Computed values

compound  space group  measured  method  atomic volume [Å3/atom]
Ba<sub>2</sub>CaPbF<sub>8</sub>  P4/mmm  -  DFT-r2SCAN  17
lead hafnate (PbHfO<sub>3</sub>)  Amm2  PbHfO3 (Pbam): volume = 13.97 Å³/atom (diffraction)  DFT-HSE06  14